DFT results

[DFT (PBEsol)] W2Ru7Co in P3m1: atomic volume = 13.5 Å3/atom
[DFT (PBEsol)] CoReAs2 in P63/mmc: atomic volume = 14.5 Å3/atom
[DFT (r2SCAN)] La3HfN2 in I4/mmm: atomic volume = 22.2 Å3/atom
[hybrid DFT (HSE06)] ZrPt5Co2 in I4/mmm, (001)-layered antiferromagnetic order: atomic volume = 15.2 Å3/atom
[DFT (r2SCAN)] Pb2SnZr3O9 in Cmmm: atomic volume = 14.4 Å3/atom
[DFT (r2SCAN)] TaAs in P63/mmc: atomic volume = 21.5 Å3/atom
[rev-vdW-DF2] Sn2As2Se5 in P-3m1: atomic volume = 24.8 Å3/atom
[DFT (PBEsol)] Ba2SrTa2O8 in R-3m: atomic volume = 16.7 Å3/atom
[PET-MAD-S 1.6 (machine-learned potential)] NbP2 in C2/m, (010)-plane biaxial strain: -2%: atomic volume = 15.6 Å3/atom
[DFT (r2SCAN)] V4Nb3 in R-3m: atomic volume = 15.4 Å3/atom
[PET-OMat-S (machine-learned potential)] NiCu10Al3 in P3m1, at 8 gigapascals: atomic volume = 11.8 Å3/atom
[r²SCAN+D3(BJ)] Bi4S3 in R-3m: atomic volume = 28.6 Å3/atom
[DFT (LDA)] MoSiC2 in P-4m2, at 5 gigapascals: atomic volume = 11.1 Å3/atom
[PET-OMat-S (machine-learned potential)] W2Cu in P63/mmc: atomic volume = 14.7 Å3/atom
[PET-MAD-S 1.6 (machine-learned potential)] InCuAl2O4 in P-6m2, -0.75% uniaxial strain along [11-20]: atomic volume = 10.8 Å3/atom
[DFT (PBEsol)] W5Al2C3 in R-3m: atomic volume = 12.7 Å3/atom
[r²SCAN+D3(BJ)] GaS in R-3m, (10-10)-plane biaxial strain: -1%: atomic volume = 21.1 Å3/atom [experiment: unstrained GaS (P63/mmc): volume 21.57 Å³/atom (diffraction)]
[GFN1-xTB (tight binding)] TiPt2S2Se4 in P-3m1, (0001)-plane biaxial strain: -1% (remark: doubtful: it relaxed to a cell whose proportions differ from the given one's by over 8%): atomic volume = 17.9 Å3/atom
[hybrid DFT (HSE06)] cubic perovskite SrNiO3 (remark: doubtful): atomic volume = 11.1 Å3/atom
[HISS] PbF2 in P4/nmm: atomic volume = 15.6 Å3/atom [experiment: PbF2 (Fm-3m): volume 17.38 Å³/atom (diffraction)]
[PET-OMat-S (machine-learned potential)] AuCuZn2 in Pmmn, (001)-plane biaxial strain: -2.4%: atomic volume = 14.4 Å3/atom [experiment: unstrained AuCuZn2 (Fm-3m): volume 14.26 Å³/atom (diffraction)]
[rVV10] CO2 in R-3c, at 0.5 gigapascals: atomic volume = 13.4 Å3/atom [experiment: CO2 (Pa-3) at ambient pressure: volume 14.82 Å³/atom (150 K, diffraction)]
[HISS] Sc4Sb2GeP in P-3m1: atomic volume = 22.5 Å3/atom
[DFT (PBEsol)] K4AuI2Cl in P-1: atomic volume = 38.2 Å3/atom